DFT results

At the DFT (PBEsol) level, Hf3ZnCd2Ga6 [C2/m] shows an atomic volume of 17.0 Å3/atom.
According to AM05, 3C-SiC [F-43m] (+1.5% biaxial strain in the (110) plane) has an atomic volume of 10.6 Å3/atom. Experiment gives unstrained SiC (F-43m) a volume of 10.35 Å³/atom (diffraction).